Computed values

formula	space group	method	average volume per atom [Å³/atom]	experiment
Ra3IrO6	C2/m, monoclinic	r²SCAN	17.9	-
Y6Pd5Cu	Cmmm, orthorhombic	r²SCAN	21.3	-
DyPS4	I41/acd, tetragonal	r²SCAN	22.8	volume = 22.92 Å³/atom (diffraction)
(NH4)2PO3F·H2O	P21/c	r2SCAN+rVV10	8.8	volume = 9.20 Å³/atom (diffraction)